Relaxed structures from a DFT study of interstitial Pt in HfZrO4 (Cmmm)

They can include metastable forms and reference structures, such as a clean host or a free molecule. Learned potentials proposed many of the starting structures, and made any amorphous part.

A periodic cell (Hf12O48PtZr12, charge +4), relaxed in r2SCAN with forces of up to 0.13 eV/Å left:
73
Lattice="6.855 -6.8707 0 -6.855 -6.8707 0 0 0 -9.7154" pbc="T T T"
Hf -6.798 -6.916 -9.67
O -2.107 -6.807 -9.691
Hf -0.108 -6.74 -9.672
Hf -3.339 -3.558 -9.671
O -1.34 -3.492 -9.691
Hf 3.352 -3.382 -9.672
O -1.409 -10.324 -9.594
O 4.819 -6.847 -9.592
O 0.088 -12.359 -8.142
Zr 0.018 -10.242 -8.073
O -3.445 -9.007 -8.051
O 3.401 -9.018 -8.136
O 0.008 -8.152 -8.136
Zr -3.462 -6.913 -8.069
Zr 3.39 -6.927 -8.072
O 0.054 -5.521 -8.083
O -3.503 -4.777 -8.084
O 3.325 -4.808 -8.141
Zr 0.014 -3.384 -8.068
O -0.006 -1.29 -8.051
Hf -0.006 -13.634 -6.479
O -1.314 -10.306 -6.48
Hf 3.426 -10.296 -6.479
O 1.345 -10.239 -6.479
O -4.798 -6.865 -6.479
O -2.093 -6.86 -6.479
Hf -0.02 -6.871 -6.479
O 2.061 -6.928 -6.479
O 4.722 -6.862 -6.478
Hf 3.413 -3.533 -6.478
O -1.355 -3.438 -6.479
O 1.35 -3.433 -6.479
Zr 0.016 -10.24 -4.885
O -3.442 -9.008 -4.906
Zr -3.462 -6.913 -4.889
Zr 3.388 -6.925 -4.885
O 0.055 -5.521 -4.874
O -3.501 -4.776 -4.874
Zr 0.014 -3.384 -4.889
O -0.003 -1.29 -4.908
O 0.084 -12.359 -4.817
O 3.4 -9.017 -4.822
O 0.008 -8.151 -4.821
O 3.32 -4.808 -4.816
O -1.409 -10.322 -3.363
O 4.818 -6.845 -3.365
Hf -6.799 -6.916 -3.289
O -2.106 -6.806 -3.267
Hf -0.108 -6.74 -3.285
Hf -3.338 -3.558 -3.287
O -1.339 -3.491 -3.266
Hf 3.351 -3.382 -3.284
O -4.766 -6.906 -3.222
O 1.318 -3.388 -3.223
O 1.326 -10.073 -2.987
O 2.083 -7.098 -2.985
O -0.181 -12.469 -1.621
Zr -0.435 -10.483 -1.621
O -3.366 -8.982 -1.62
O 3.666 -8.971 -1.621
Pt 1.704 -8.585 -1.621
O -0.256 -8.197 -1.621
Zr -3.429 -6.891 -1.621
Zr 3.849 -6.686 -1.621
O 0.011 -5.529 -1.621
O -3.457 -4.767 -1.622
O 3.571 -4.702 -1.621
Zr -0.018 -3.406 -1.621
O -0.082 -1.312 -1.622
O 1.327 -10.072 -0.256
O 2.083 -7.096 -0.255
O -4.766 -6.907 -0.021
O 1.318 -3.389 -0.019

A periodic cell (Hf12O48PtZr12), relaxed in r2SCAN with forces of up to 0.15 eV/Å left:
73
Lattice="6.855 -6.8707 0 -6.855 -6.8707 0 0 0 -9.7154" pbc="T T T"
Hf -3.382 -10.326 -9.707
Hf 6.826 -6.867 -9.706
O -2.13 -6.832 -9.691
O -1.277 -3.492 -9.684
O -1.305 -10.354 -9.648
O 4.757 -6.842 -9.649
O 0.06 -12.409 -8.098
Zr 0.12 -10.297 -8.09
O -3.393 -9.002 -8.09
O 3.458 -9.006 -8.105
O -0.016 -8.196 -8.106
Zr -3.472 -6.892 -8.102
Zr 3.347 -6.901 -8.083
O 0.027 -5.544 -8.114
O -3.441 -4.783 -8.114
O 3.388 -4.785 -8.097
Zr 0.068 -3.438 -8.101
O -0.013 -1.32 -8.09
Hf -3.367 -10.351 -6.478
O -1.29 -10.362 -6.514
O -4.819 -6.893 -6.476
Hf -0.061 -6.859 -6.502
O -2.142 -6.816 -6.511
O 4.738 -6.841 -6.503
Hf 6.807 -6.844 -6.478
Hf -3.346 -3.475 -6.496
O -1.266 -3.511 -6.515
O 1.409 -3.429 -6.473
O 1.403 -10.247 -6.426
O 2.041 -6.943 -6.431
O 3.77 -9.047 -4.957
O -0.323 -8.161 -4.955
O -0.02 -12.397 -4.864
Zr -0.016 -10.242 -4.878
O -3.396 -9.014 -4.857
Zr 3.431 -6.951 -4.858
Zr -3.492 -6.92 -4.887
O -0.009 -5.528 -4.893
O -3.407 -4.794 -4.874
O 3.483 -4.79 -4.871
Zr 0.073 -3.394 -4.888
O -0.011 -1.309 -4.859
O -2.172 -6.804 -3.255
Hf -0.183 -6.737 -3.268
Hf -3.239 -3.533 -3.265
O -1.238 -3.534 -3.256
Hf -0.017 -13.693 -3.241
O 1.402 -10.492 -3.206
O -1.316 -10.317 -3.247
O -4.806 -6.891 -3.237
O 4.766 -6.882 -3.246
O 2.061 -6.542 -3.198
Hf 3.456 -3.499 -3.241
O 1.393 -3.44 -3.236
Pt 1.738 -8.505 -3.114
O -0.049 -12.413 -1.604
Zr -0.063 -10.282 -1.578
O -3.388 -9.006 -1.625
O 3.77 -9.032 -1.558
O -0.307 -8.175 -1.557
Zr -3.465 -6.91 -1.603
Zr 3.496 -6.905 -1.582
O -0.04 -5.532 -1.612
O -3.388 -4.786 -1.629
O 3.524 -4.772 -1.594
Zr 0.047 -3.405 -1.602
O -0.023 -1.314 -1.623
O 1.391 -10.261 -0.052
O -4.81 -6.897 -0.019
Hf -0.044 -6.86 -0.009
O 2.059 -6.927 -0.042
Hf -3.361 -3.468 -0.012
O 1.401 -3.431 -0.024

A periodic cell (Hf12O48PtZr12, charge -2), relaxed in r2SCAN with forces of up to 0.15 eV/Å left:
73
Lattice="6.855 -6.8707 0 -6.855 -6.8707 0 0 0 -9.7154" pbc="T T T"
O -2.1 -6.85 -9.693
O 2.079 -6.818 -9.665
O -1.293 -3.529 -9.652
Hf -0.023 -0.031 -9.705
O -1.308 -10.306 -9.639
O 4.79 -6.904 -9.622
O 0.051 -12.434 -8.098
Zr 0.113 -10.315 -8.115
O -3.415 -8.962 -8.108
O 3.39 -9.023 -8.117
O 0.038 -8.205 -8.128
Zr -3.475 -6.872 -8.105
Zr 3.42 -6.886 -8.051
O 0.007 -5.567 -8.1
O -3.434 -4.8 -8.106
O 3.392 -4.757 -8.1
Zr 0.092 -3.472 -8.105
O 0.029 -1.355 -8.099
O -1.296 -10.279 -6.571
Hf -3.372 -10.297 -6.49
O -4.798 -6.906 -6.468
O -2.115 -6.889 -6.506
Hf -0.03 -6.913 -6.511
O 4.758 -6.927 -6.465
Hf 6.794 -6.879 -6.481
Hf -3.387 -3.482 -6.492
O -1.296 -3.48 -6.539
O 1.384 -3.437 -6.458
O 1.374 -10.296 -6.435
O 2.046 -6.937 -6.423
O 3.668 -4.802 -5.062
O 3.656 -9.047 -4.981
O -0.051 -12.434 -4.909
Zr -0.071 -10.29 -4.873
O -0.183 -8.185 -4.925
Zr -3.451 -6.958 -4.865
O 0.009 -5.522 -4.946
O -3.406 -4.805 -4.88
Zr -0.009 -3.384 -4.889
O 0.01 -1.314 -4.856
O -3.449 -9.059 -4.823
Zr 3.33 -6.94 -4.745
Hf 0.006 -13.689 -3.256
O 1.289 -10.634 -3.312
O -1.392 -10.385 -3.263
Hf 3.436 -10.294 -3.279
O -2.075 -6.855 -3.269
Hf -0.04 -6.687 -3.3
O 2.363 -5.769 -3.27
Hf 3.313 -3.798 -3.275
O -1.334 -3.516 -3.284
O -4.774 -6.882 -3.24
O 4.82 -6.904 -3.25
O 1.299 -3.367 -3.24
Pt 1.726 -8.352 -2.64
O -3.441 -9.035 -1.667
O -3.415 -4.798 -1.652
O -0.066 -12.449 -1.584
Zr -0.116 -10.357 -1.633
Zr -3.398 -6.951 -1.634
Zr 3.458 -6.822 -1.616
O -0.031 -5.525 -1.61
Zr -0.07 -3.387 -1.625
O -0.017 -1.317 -1.631
O 3.808 -9.059 -1.504
O -0.279 -8.226 -1.529
O 3.689 -4.743 -1.463
O 1.37 -10.331 -0.077
O 1.366 -3.443 -0.06
Hf -3.397 -10.261 -0.005
O -4.782 -6.904 -0.037
Hf 0.013 -6.862 -0.017
Hf -3.388 -3.492 -0.029

A periodic cell (Hf12O48PtZr12, charge -4), relaxed in r2SCAN with forces of up to 0.21 eV/Å left:
73
Lattice="6.855 -6.8707 0 -6.855 -6.8707 0 0 0 -9.7154" pbc="T T T"
O 1.194 -11.361 -9.689
O -1.394 -10.326 -9.712
Hf -0.013 -6.865 -9.691
Hf -3.589 -3.629 -9.711
O -1.398 -3.478 -9.676
O 2.129 -6.485 -9.555
O -2.085 -6.575 -9.536
Zr 0.11 -10.207 -8.25
O -3.424 -8.967 -8.152
Zr 3.538 -6.863 -8.161
O 0.053 -1.242 -8.172
O 3.522 -8.983 -8.12
Zr -3.449 -6.869 -8.077
Zr -0.017 -3.374 -8.12
O -0.175 -8.123 -7.985
O 0.021 -5.473 -8.001
O -3.496 -4.741 -7.987
O 3.485 -4.711 -8.047
O -0.156 -12.371 -7.931
Hf -3.366 -10.241 -6.503
O -1.322 -10.222 -6.53
O 1.366 -10.205 -6.541
Hf 3.446 -10.205 -6.483
O -4.806 -6.86 -6.49
O 2.093 -6.891 -6.518
O 4.779 -6.912 -6.464
O -1.33 -3.362 -6.464
O 1.374 -3.369 -6.501
Hf -0.024 -0.032 -6.495
O -2.106 -6.849 -6.444
Hf 0.003 -6.825 -6.433
O 0.017 -12.428 -4.886
Zr 0.007 -10.308 -4.935
O -3.453 -8.938 -4.859
Zr 3.415 -6.833 -4.882
O -3.455 -4.708 -4.924
O 3.466 -4.698 -4.918
Zr 0.053 -3.475 -4.863
O 0.024 -1.345 -4.859
O 3.381 -8.951 -4.821
O 0.062 -8.184 -4.797
Zr -3.495 -6.808 -4.846
O 0.034 -5.521 -4.828
O -2.058 -6.642 -3.444
O 2.106 -6.59 -3.377
O 1.339 -10.451 -3.347
O -1.379 -10.235 -3.344
O 4.787 -6.886 -3.304
O -1.346 -3.439 -3.306
Hf 3.394 -3.417 -3.27
O -4.72 -6.888 -3.183
Hf -3.462 -3.477 -3.25
O 1.33 -3.392 -3.218
Hf 0.039 -0.049 -3.24
Hf 0.051 -6.922 -3.107
O -0.146 -12.392 -1.798
Zr -0.098 -10.289 -1.668
O 3.698 -9.016 -1.695
Zr 3.412 -6.843 -1.673
O -3.366 -4.804 -1.671
O 3.466 -4.727 -1.673
O -3.483 -9.018 -1.625
O -1.062 -7.916 -1.626
Zr -3.043 -6.98 -1.63
O -0.005 -5.465 -1.615
Zr -0.132 -3.355 -1.604
O 0.021 -1.264 -1.585
Pt 1.578 -8.629 -0.867
O -4.667 -6.947 -0.052
Hf 0.184 -13.376 -0.009
O 4.843 -6.754 -0.036
Hf 3.383 -3.494 -0.007
O 1.315 -3.433 -0.02

A periodic cell (Hf12O48PtZr12, charge -4, atomic moments summing to 1.5 μB), relaxed in r2SCAN with forces of up to 0.34 eV/Å left:
73
Lattice="6.855 -6.8707 0 -6.855 -6.8707 0 0 0 -9.7154" pbc="T T T"
Hf -0.042 -6.75 -9.663
O -1.392 -3.501 -9.677
O -2.104 -6.603 -9.558
O 2.116 -6.336 -9.57
Zr 0.102 -10.17 -8.282
O -3.433 -8.988 -8.16
O 0.033 -1.23 -8.168
O 3.57 -8.995 -8.104
Zr -3.482 -6.894 -8.091
Zr 3.461 -6.887 -8.149
Zr -0.024 -3.336 -8.114
O -0.205 -8.09 -7.994
O -0.011 -5.458 -7.987
O -3.489 -4.755 -8.03
O 3.495 -4.733 -8.009
O -0.106 -12.352 -7.946
Hf -3.354 -10.251 -6.5
O -1.324 -10.214 -6.504
O 1.377 -10.174 -6.529
Hf 3.44 -10.246 -6.497
O -4.822 -6.874 -6.502
O 2.067 -6.91 -6.516
O 4.761 -6.876 -6.472
Hf 6.806 -6.877 -6.505
O -1.319 -3.379 -6.454
O 1.377 -3.369 -6.518
O -2.13 -6.849 -6.447
Hf -0.036 -6.833 -6.428
O 0.045 -12.415 -4.874
Zr 0.021 -10.301 -4.927
O -3.461 -8.947 -4.857
Zr 3.404 -6.862 -4.872
Zr -3.524 -6.832 -4.859
O -3.48 -4.738 -4.934
O 3.42 -4.723 -4.899
Zr 0.086 -3.457 -4.87
O 0.024 -1.333 -4.872
O 3.424 -8.969 -4.848
O 0.028 -8.167 -4.802
O 0.044 -5.521 -4.816
O -2.076 -6.656 -3.449
Hf -3.428 -10.302 -3.259
O 1.361 -10.324 -3.311
O -1.373 -10.235 -3.342
O 4.79 -6.902 -3.32
O 2.095 -6.732 -3.323
Hf -3.425 -3.491 -3.264
O -1.315 -3.478 -3.336
O -4.725 -6.912 -3.175
O 1.337 -3.371 -3.205
Hf 0.036 -0.044 -3.245
Hf 0.023 -6.886 -3.144
O -0.136 -12.388 -1.803
O 3.803 -9.082 -1.739
O -0.975 -7.929 -1.65
O -3.366 -4.831 -1.683
O 3.455 -4.761 -1.701
Zr -0.052 -10.267 -1.619
O -3.465 -9.035 -1.6
Zr -3.057 -7.006 -1.645
Zr 3.469 -6.905 -1.629
O -0.009 -5.459 -1.628
Zr -0.132 -3.328 -1.614
O 0.001 -1.249 -1.576
Pt 1.586 -8.524 -0.714
O -4.692 -6.939 -0.06
Hf 0.169 -13.358 -0.016
O 1.228 -11.284 -0.024
O -1.436 -10.41 -0.006
O 4.833 -6.762 -0.011
Hf -3.558 -3.604 -0.029
Hf 3.374 -3.572 -0.008
O 1.295 -3.426 -0.023

A periodic cell (Hf12O48PtZr12, charge -3, atomic moments summing to 0.8 μB), relaxed in r2SCAN with forces of up to 0.23 eV/Å left:
73
Lattice="6.855 -6.8707 0 -6.855 -6.8707 0 0 0 -9.7154" pbc="T T T"
O -1.322 -10.26 -9.653
O 1.403 -10.279 -9.686
Hf 6.814 -6.9 -9.709
O -2.13 -6.831 -9.66
Hf -3.374 -3.455 -9.706
O 4.753 -6.897 -9.597
O -1.274 -3.533 -9.607
O 0.034 -12.412 -8.089
Zr 0.034 -10.293 -8.084
O -3.452 -8.982 -8.089
O 3.423 -9.002 -8.091
O 0.01 -8.161 -8.114
Zr -3.518 -6.881 -8.095
Zr 3.338 -6.895 -8.064
O 0.058 -5.526 -8.095
O -3.426 -4.795 -8.091
O 3.376 -4.765 -8.085
Zr 0.137 -3.445 -8.09
O 0.011 -1.344 -8.094
Hf -3.353 -10.327 -6.454
O -1.315 -10.245 -6.49
Hf -0.057 -6.855 -6.498
O 4.708 -6.91 -6.504
Hf 6.765 -6.884 -6.476
O -2.148 -6.843 -6.528
Hf -3.37 -3.471 -6.489
O -1.277 -3.454 -6.532
O 1.397 -10.226 -6.423
O -4.822 -6.893 -6.449
O 2.029 -6.941 -6.405
O 1.394 -3.391 -6.418
O -0.194 -12.361 -5.051
O 3.726 -9.057 -4.966
O -0.29 -8.103 -4.948
Zr -3.446 -6.939 -4.874
O -0.052 -5.476 -4.924
O -3.433 -4.81 -4.899
O 3.491 -4.787 -4.923
Zr 0.074 -10.215 -4.758
O -3.419 -9.022 -4.821
Zr 3.394 -7 -4.774
Zr -0.017 -3.311 -4.848
O 0.006 -1.231 -4.806
Hf 0.099 -13.335 -3.263
O 1.17 -11.337 -3.291
O -2.126 -6.78 -3.255
Hf -0.078 -6.713 -3.3
O 2.075 -6.315 -3.272
O -1.366 -3.51 -3.273
O -1.391 -10.359 -3.24
O -4.758 -6.954 -3.23
O 4.819 -6.767 -3.25
Hf -3.48 -3.554 -3.24
Hf 3.407 -3.591 -3.239
O 1.316 -3.42 -3.217
Pt 1.736 -8.527 -2.794
Zr 0.09 -10.28 -1.682
O -0.009 -1.246 -1.657
O -3.401 -9.014 -1.644
Zr -3.398 -6.938 -1.609
Zr 3.535 -6.915 -1.61
O -0.072 -5.483 -1.612
O -3.436 -4.802 -1.589
Zr -0.106 -3.31 -1.618
O -0.163 -12.392 -1.452
O 3.944 -9.067 -1.471
O -0.293 -8.116 -1.534
O 3.508 -4.766 -1.544
O 1.374 -3.39 -0.062
Hf -3.368 -10.302 -0.003
O -4.801 -6.897 -0.038
O 2.063 -6.882 -0.032
Hf -0.024 -6.817 -0.026

A periodic cell (Hf12O48PtZr12, charge -1, atomic moments summing to 0.8 μB), relaxed in r2SCAN with forces of up to 0.14 eV/Å left:
73
Lattice="6.855 -6.8707 0 -6.855 -6.8707 0 0 0 -9.7154" pbc="T T T"
O -1.296 -10.346 -9.669
O -2.147 -6.807 -9.678
Hf -0.056 -6.827 -9.712
O 4.743 -6.848 -9.669
Hf -3.353 -3.488 -9.708
O -1.259 -3.515 -9.668
O 0.055 -12.395 -8.096
Zr 0.107 -10.276 -8.094
O -3.398 -9.012 -8.099
O 3.461 -9.013 -8.094
O -0.019 -8.176 -8.098
Zr -3.486 -6.905 -8.097
Zr 3.346 -6.913 -8.098
O 0.043 -5.522 -8.097
O -3.448 -4.796 -8.099
O 3.389 -4.793 -8.096
Zr 0.083 -3.415 -8.097
O -0.009 -1.306 -8.097
Hf -3.358 -10.352 -6.476
O -1.294 -10.343 -6.526
O -4.82 -6.897 -6.463
O -2.15 -6.802 -6.52
Hf -0.057 -6.829 -6.489
O 4.744 -6.844 -6.524
Hf 6.807 -6.836 -6.476
Hf -3.347 -3.496 -6.484
O -1.259 -3.515 -6.518
O 1.415 -3.42 -6.46
O 1.405 -10.244 -6.43
O 2.041 -6.944 -6.43
O 3.809 -9.044 -4.987
O -0.369 -8.141 -4.986
O -0.026 -12.393 -4.874
Zr -0.007 -10.222 -4.86
O -3.392 -9.016 -4.857
Zr 3.448 -6.966 -4.862
Zr -3.474 -6.913 -4.88
O -0.03 -5.519 -4.865
O -3.386 -4.794 -4.858
O 3.477 -4.793 -4.876
Zr 0.07 -3.399 -4.88
O -0.022 -1.3 -4.856
Hf -0.018 -13.672 -3.238
O 1.442 -10.569 -3.234
O -1.325 -10.35 -3.24
Pt 1.721 -8.581 -3.24
O -4.808 -6.889 -3.239
O -2.183 -6.821 -3.239
Hf -0.186 -6.79 -3.246
O 4.773 -6.833 -3.24
O 2.005 -6.596 -3.245
Hf -3.227 -3.504 -3.235
O -1.226 -3.499 -3.243
Hf 3.46 -3.514 -3.239
O 1.397 -3.432 -3.235
O -0.029 -12.393 -1.603
Zr -0.014 -10.227 -1.61
O -3.383 -9.017 -1.621
Zr 3.452 -6.964 -1.619
Zr -3.475 -6.912 -1.597
O -0.032 -5.521 -1.616
O -3.378 -4.795 -1.616
O 3.479 -4.796 -1.604
Zr 0.053 -3.4 -1.596
O -0.021 -1.3 -1.621
O 3.828 -9.048 -1.493
O -0.352 -8.148 -1.491
O 1.406 -10.243 -0.051
O 2.043 -6.948 -0.051
Hf -3.365 -10.35 -0.004
O -4.822 -6.897 -0.018
Hf 6.807 -6.839 -0.001
O 1.412 -3.421 -0.021

A periodic cell (Hf12O48PtZr12, charge +1, atomic moments summing to 0.9 μB), relaxed in r2SCAN with forces of up to 0.12 eV/Å left:
73
Lattice="6.855 -6.8707 0 -6.855 -6.8707 0 0 0 -9.7154" pbc="T T T"
Hf -0.022 -13.704 -9.706
Hf -3.398 -10.293 -9.7
O -1.323 -10.319 -9.67
O -4.803 -6.876 -9.713
Hf -0.044 -6.859 -9.688
O 4.746 -6.86 -9.688
O -2.125 -6.832 -9.683
O 1.384 -3.417 -9.714
O 0.029 -12.393 -8.091
Zr 0.084 -10.282 -8.099
O -3.412 -8.983 -8.093
O 3.428 -8.982 -8.117
O 0.002 -8.178 -8.076
Zr -3.443 -6.871 -8.087
Zr 3.346 -6.877 -8.095
O 0.005 -5.532 -8.069
O -3.43 -4.756 -8.126
O 3.402 -4.766 -8.103
Zr 0.018 -3.418 -8.107
O -0.013 -1.306 -8.101
Hf -3.403 -10.326 -6.488
O -1.316 -10.3 -6.506
O -4.809 -6.872 -6.48
O -2.106 -6.894 -6.466
Hf 6.828 -6.866 -6.494
Hf -0.027 -6.844 -6.468
O 4.753 -6.841 -6.524
O -1.3 -3.456 -6.511
Hf -3.381 -3.43 -6.506
O 1.379 -3.413 -6.481
O 1.377 -10.259 -6.438
O 2.065 -6.908 -6.43
O -0.045 -12.41 -4.876
Zr -0.04 -10.33 -4.893
O -3.416 -9 -4.854
O 3.722 -9.034 -4.919
Zr -3.501 -6.92 -4.877
Zr 3.492 -6.907 -4.884
O -0.053 -5.503 -4.882
O -3.411 -4.797 -4.926
O 3.493 -4.77 -4.878
Zr 0.047 -3.381 -4.891
O -0.062 -8.154 -4.799
O -0.02 -1.298 -4.847
O -1.328 -10.293 -3.251
O -2.171 -6.759 -3.252
O 2.042 -6.585 -3.252
Hf -3.241 -3.634 -3.281
Hf 3.447 -3.471 -3.251
O 1.383 -3.43 -3.252
Hf -0.017 -13.689 -3.227
O 1.389 -10.573 -3.226
Pt 1.715 -8.579 -3.239
O -4.808 -6.859 -3.227
O 4.758 -6.866 -3.227
Hf -0.184 -6.655 -3.197
O -1.254 -3.53 -3.227
O 3.492 -9.005 -1.68
O -0.062 -12.389 -1.601
Zr -0.062 -10.252 -1.594
O -3.405 -8.991 -1.631
O -0.292 -8.126 -1.56
Zr -3.472 -6.908 -1.587
Zr 3.47 -6.829 -1.586
O -0.013 -5.491 -1.552
O -3.372 -4.786 -1.597
O 3.475 -4.75 -1.603
Zr 0.076 -3.369 -1.602
O -0.008 -1.289 -1.624
O 1.365 -10.251 -0.049
O 2.053 -6.901 -0.041
Hf -3.398 -3.444 -0.011
O -1.319 -3.395 -0.012

A periodic cell (Hf12O48PtZr12, charge +3, atomic moments summing to 0.9 μB), relaxed in r2SCAN with forces of up to 0.17 eV/Å left:
73
Lattice="6.855 -6.8707 0 -6.855 -6.8707 0 0 0 -9.7154" pbc="T T T"
O -2.108 -6.815 -9.691
Hf -0.098 -6.775 -9.675
Hf -3.395 -3.542 -9.673
O -1.358 -3.493 -9.692
Hf 3.349 -3.369 -9.679
Hf 0.046 -0.049 -9.678
O -1.417 -10.319 -9.595
O 4.807 -6.831 -9.637
O 0.049 -12.396 -8.116
Zr 0.029 -10.284 -8.07
O -3.448 -8.986 -8.062
O 3.389 -9.002 -8.137
O 0.008 -8.177 -8.137
Zr -3.468 -6.889 -8.073
Zr 3.407 -6.902 -8.092
O 0.038 -5.54 -8.086
O -3.465 -4.765 -8.066
O 3.333 -4.787 -8.137
Zr -0.007 -3.408 -8.075
O -0.001 -1.31 -8.065
Hf -0.01 -13.673 -6.475
O -1.329 -10.312 -6.451
O 1.343 -10.258 -6.46
Hf 3.425 -10.27 -6.473
O -4.792 -6.859 -6.473
O -2.089 -6.872 -6.484
Hf -0.017 -6.898 -6.485
O 2.065 -6.91 -6.497
O 4.737 -6.857 -6.507
Hf 3.418 -3.496 -6.483
O -1.358 -3.425 -6.474
O 1.345 -3.438 -6.485
Zr 0.001 -10.267 -4.866
O -3.446 -8.988 -4.893
Zr -3.441 -6.889 -4.882
Zr 3.379 -6.885 -4.888
O 0.018 -5.533 -4.891
O -3.486 -4.757 -4.872
Zr 0.021 -3.409 -4.884
O 0.001 -1.311 -4.896
O 0.075 -12.381 -4.82
O 3.4 -8.992 -4.821
O 0.019 -8.166 -4.821
O 3.359 -4.772 -4.841
O 4.824 -6.849 -3.361
O -1.4 -10.336 -3.321
O -2.09 -6.804 -3.265
Hf -0.052 -6.756 -3.285
Hf -3.35 -3.523 -3.282
O -1.34 -3.483 -3.266
Hf 3.362 -3.377 -3.28
Hf 0.058 -0.058 -3.279
O -4.76 -6.894 -3.228
O 1.322 -3.416 -3.22
O 2.116 -6.859 -3.141
O 1.332 -10.102 -3.003
Zr 3.779 -6.678 -1.657
O -0.144 -12.482 -1.63
Zr -0.372 -10.49 -1.585
O -3.395 -8.967 -1.623
O 3.673 -8.961 -1.616
Pt 1.703 -8.584 -1.621
O -0.267 -8.207 -1.627
Zr -3.413 -6.872 -1.628
O 0.003 -5.542 -1.613
O -3.45 -4.755 -1.629
O 3.554 -4.686 -1.612
Zr -0.034 -3.426 -1.614
O -0.053 -1.331 -1.619
O 2.075 -7.066 -0.239
O 1.291 -10.308 -0.101
O -4.77 -6.882 -0.022
O 1.312 -3.404 -0.015

A periodic cell (Hf12O48PtZr12, charge +4), relaxed in r2SCAN with forces of up to 0.21 eV/Å left:
73
Lattice="6.855 -6.8707 0 -6.855 -6.8707 0 0 0 -9.7154" pbc="T T T"
Hf 3.362 -10.301 -9.678
O -1.376 -10.247 -9.685
Hf -6.806 -6.888 -9.669
O -4.741 -6.865 -9.662
Hf 0.06 -6.875 -9.678
O 4.8 -6.927 -9.686
O 1.311 -3.438 -9.661
Hf 3.375 -3.417 -9.669
O -0.002 -12.412 -8.088
Zr 0.014 -10.3 -8.085
O -3.446 -8.971 -8.087
O 3.353 -8.98 -8.086
O 0.071 -8.194 -8.086
Zr -3.32 -6.886 -8.085
Zr 3.409 -6.873 -8.087
O 0.001 -5.583 -8.086
O 3.425 -4.762 -8.086
O -3.432 -4.722 -8.087
Zr -0.112 -3.418 -8.085
O 0.014 -1.333 -8.087
Hf 3.363 -10.3 -6.494
O -1.378 -10.248 -6.487
Hf -6.806 -6.888 -6.504
O -4.743 -6.865 -6.512
Hf 0.062 -6.876 -6.491
O 4.8 -6.928 -6.487
O 1.311 -3.438 -6.512
Hf 3.375 -3.415 -6.503
O 1.299 -10.288 -6.419
O -2.021 -6.978 -6.428
O 2.127 -6.887 -6.418
O -1.41 -3.322 -6.428
O -0.04 -5.495 -4.955
O -3.389 -4.807 -4.956
O -0.057 -12.437 -4.866
Zr -0.148 -10.423 -4.898
Zr -3.471 -6.935 -4.893
Zr 3.572 -6.749 -4.895
O 3.479 -4.737 -4.866
Zr 0.041 -3.368 -4.891
O -3.479 -8.997 -4.839
O 0.047 -1.305 -4.839
O 3.202 -8.993 -4.596
O 0.221 -8.181 -4.599
O 1.352 -10.555 -3.229
O -1.372 -10.277 -3.229
Pt 1.707 -8.586 -3.228
Hf -6.824 -6.883 -3.23
O 4.795 -6.898 -3.228
O -4.766 -6.802 -3.229
O -2.133 -6.735 -3.229
O 2.073 -6.619 -3.228
Hf -0.172 -6.484 -3.23
Hf -3.259 -3.824 -3.229
O -1.298 -3.568 -3.228
O 1.334 -3.503 -3.228
Hf 3.392 -3.421 -3.23
O 3.202 -8.994 -1.863
O 0.218 -8.181 -1.861
O -0.056 -12.436 -1.592
Zr -0.15 -10.422 -1.562
O -3.478 -8.999 -1.619
Zr -3.47 -6.938 -1.568
Zr 3.571 -6.751 -1.561
O 3.481 -4.737 -1.592
Zr 0.038 -3.367 -1.565
O 0.046 -1.305 -1.619
O -0.043 -5.496 -1.502
O -3.391 -4.808 -1.501
O 1.297 -10.288 -0.038
O -2.023 -6.981 -0.029
O 2.125 -6.886 -0.038
O -1.411 -3.325 -0.029

A periodic cell (Hf12O48PtZr12, charge +3, atomic moments summing to 0.9 μB), relaxed in r2SCAN with forces of up to 0.18 eV/Å left:
73
Lattice="6.855 -6.8707 0 -6.855 -6.8707 0 0 0 -9.7154" pbc="T T T"
O 1.396 -10.392 -9.678
O -2.087 -6.833 -9.673
O 2.074 -6.79 -9.707
O -1.308 -3.447 -9.67
O 3.39 -8.928 -8.167
O 0.042 -8.243 -8.211
O -0.016 -12.429 -8.092
Zr -0.045 -10.363 -8.131
O -3.464 -8.987 -8.118
Zr -3.527 -6.963 -8.147
Zr 3.49 -6.801 -8.139
O 3.455 -4.731 -8.086
Zr 0.14 -3.365 -8.146
O 0.072 -1.308 -8.117
O 0.027 -5.582 -8.009
O -3.228 -4.736 -7.857
Hf -0.001 -13.735 -6.486
Hf -3.404 -10.285 -6.473
O -1.345 -10.253 -6.476
O 1.287 -10.161 -6.484
Hf 0.193 -7.196 -6.518
O -2.05 -7.117 -6.482
O 2.162 -6.987 -6.472
O 4.795 -6.896 -6.484
O -4.77 -6.841 -6.488
Pt -1.7 -5.139 -6.484
O 1.367 -3.437 -6.471
O -1.355 -3.158 -6.479
Hf 3.254 -9.953 -6.438
O -0.177 -5.539 -5.105
O -3.427 -4.695 -4.954
O -0.004 -12.418 -4.872
O 3.47 -4.718 -4.866
Zr -0.043 -10.35 -4.821
O -3.47 -8.969 -4.843
O 0.059 -8.22 -4.789
Zr -3.541 -6.913 -4.814
Zr 3.499 -6.785 -4.827
Zr 0.118 -3.316 -4.814
O 0.059 -1.29 -4.841
O 3.411 -8.904 -4.747
O 1.377 -10.355 -3.253
O -2.095 -6.827 -3.289
O 2.056 -6.755 -3.281
O -1.317 -3.446 -3.285
Hf -0.014 -13.707 -3.209
Hf -3.39 -10.285 -3.214
O -1.323 -10.292 -3.206
Hf -0.023 -6.867 -3.229
O 4.776 -6.851 -3.208
O -4.775 -6.829 -3.207
O 1.367 -3.464 -3.222
Hf -3.399 -3.438 -3.215
O 0.006 -12.399 -1.617
Zr 0.083 -10.301 -1.613
O -3.408 -8.959 -1.616
O 3.435 -8.992 -1.594
O 0.016 -8.156 -1.649
Zr -3.374 -6.85 -1.619
Zr 3.369 -6.848 -1.629
O -0.037 -5.532 -1.637
O -3.366 -4.743 -1.605
O 3.445 -4.747 -1.627
Zr -0.03 -3.426 -1.623
O 0.006 -1.317 -1.626
Hf -3.387 -10.314 -0.033
O -1.324 -10.296 -0.034
O 4.775 -6.855 -0.036
Hf 6.841 -6.86 -0.029
O -4.77 -6.81 -0.022
Hf -0.005 -6.836 -0.024
Hf -3.379 -3.412 -0.009
O 1.374 -3.448 -0.037
